Calculated properties

Formula; Symmetry; System; Method; Remark; Result; observed
BN; Fmm2; (010) in-plane biaxial strain of +1.5%; r²SCAN+rVV10; -; computed smallest direct gap 5.061 eV; BN (hexagonal (h-BN), P63/mmc): smallest direct gap = 6.4 eV (film, 300 K, photocurrent spectroscopy)
AlB2-type YB2; -; -; PET-MAD-S 1.6 (machine-learned potential); -; "elastic constant C44 124.8 GPa; Poisson's ratio (Hill) 0.142; longitudinal sound velocity v_l (polycrystalline) 7.884 km/s; speed of sound (shear waves, polycrystal) 5.093 km/s; Debye temperature (elastic) 722.0 K"; -
InGa3SeS3; P3m1; -2% uniaxial strain along [0001]; optB88-vdW; -; "E_strained − E_unstrained 1.298 meV/atom; stress along the uniaxial loading direction (positive for tension) -0.893 GPa"; -
AuAgSn2; P3m1; -; SevenNet-l3i5 (machine-learned potential); -; "elastic constant C44 17.18 GPa; Poisson's ratio (Hill) 0.407; longitudinal sound velocity v_l (polycrystalline) 2.896 km/s; speed of sound (shear waves, polycrystal) 1.144 km/s; Debye temperature (elastic) 134.1 K"; -
Zn6B2C3O3; Pmm2; under 12 GPa; PET-OMat-S (machine-learned potential); doubtful: it relaxed to a cell whose proportions differ from the given one's by over 8%; volume per atom 9.8 Å3/atom; -
TiSnAs2Se2; Imm2; constrained to the TiSnAs2Te2 lattice; optB88-vdW; -; computed band gap 0.00 eV; -
Rb4HgP2; R-3m; -; LDA; -; electron band mass 0.27 m0; -
BiCrO3; R32; -1% uniaxial strain along [0001]; PET-OMat-S (machine-learned potential); without LO-TO splitting; maximum zone-center phonon frequency (no LO-TO splitting) 588 cm⁻¹; -
Pb2Si3C3Sn2; R3m; -; rev-vdW-DF2; -; density of states within about 0.2 eV of the Fermi energy 0.322 states/eV per atom; -
GaBP2; P3m1; +1.6% biaxial strain in the (0001) plane; PET-OMat-S (machine-learned potential); -; "E_strained − E_unstrained 5.455 meV/atom; direction-averaged in-plane stress σ_ip (positive for tension) 3.311 GPa"; -
ordered Sn0.5Si0.5TeF; Pmn2_1; -; rev-vdW-DF2; -; "ρ 4.551 g/cm^3; mean nearest-neighbor separation 2.218 Å; unit-cell edge length a 4.267 Å; cell length b 10.44 Å; unit-cell edge length c 7.207 Å; mean first-shell distance at the Te site 2.690 Å"; -
InLiH2F2; R3m; under 4 GPa; PBEsol; -; m_h* (harmonic average over directions) 0.744 m0; -
YSc2In3N6; C2/m; +1% biaxial strain in the (010) plane; revTPSS; doubtful; m_h* (harmonic average over directions) 0.558 m0; -
InS; -; 2D form, uniaxial strain of +0.8% in the sheet plane, transverse to the shortest primitive vector; PBEsol+D3(BJ); -; CBM depth below vacuum 4.64 eV; -
MgCd3Zn2S6; P3m1; (0001) in-plane biaxial strain of +2%; PBE; -; ε_⊥ (normal to the (0001) plane) -1.445 %; -
ordered Ga0.5Al0.5Sb; R3m; -; LDA; -; "G_Hill 33.29 GPa; Hill-averaged Young's modulus 83.41 GPa; elastic constant C11 106.2 GPa; elastic constant C12 34.22 GPa; elastic constant C13 28.29 GPa"; -
ordered Ga0.75Al0.25Sb; Cm; -; PBEsol; -; "unit-cell edge length a 14.37 Å; cell length b 4.335 Å; unit-cell edge length c 7.501 Å; ρ 5.221 g/cm^3; mean nearest-neighbor separation 2.649 Å; ∠(a, c) of the conventional cell 100.1 degrees"; -
Sc2AlN3; Immm; (001) in-plane biaxial strain of +1.5%; r²SCAN+rVV10; doubtful; electron band mass 0.34 m0; -
AlGe2TaO6; P4/mmm; under 10 GPa; CHGNet 0.3.0 (machine-learned potential); -; volume per atom 11.2 Å3/atom; -
CrNiSe2; P-3m1; under 7.5 GPa; r²SCAN; -; volume per atom 15.8 Å3/atom; -
TiHfCN; P4/mmm; (001) in-plane biaxial strain of -1%; PET-MAD-S 1.6 (machine-learned potential); -; "E_strained − E_unstrained 4.352 meV/atom; direction-averaged in-plane stress σ_ip (positive for tension) -6.513 GPa"; -
In2Al2N3Sb; P3m1; (0001) in-plane biaxial strain of -3%; r²SCAN+D3(BJ); -; "unit-cell edge length a 3.115 Å; unit-cell edge length c 14.79 Å; ρ 5.979 g/cm^3; mean nearest-neighbor separation 2.050 Å; minimum distance from In to its nearest neighbors 2.048 Å; maximum first-shell bond length around indium 2.222 Å"; -
ordered LaAl0.5In0.5Ge0.5Si0.5; Imm2; -0.75% axial strain in the [100] direction; PBEsol; -; "density of states within about 0.2 eV of the Fermi energy 0.282 states/eV per atom; E_strained − E_unstrained 0.401 meV/atom; stress along the uniaxial loading direction (positive for tension) -0.562 GPa"; -
ilmenite CdTiO3; -; -; HSEsol; -; computed smallest direct gap 4.498 eV; CdTiO3 (R-3): band gap = 3.98 eV (film, 125.07 nm, UV-Vis transmission)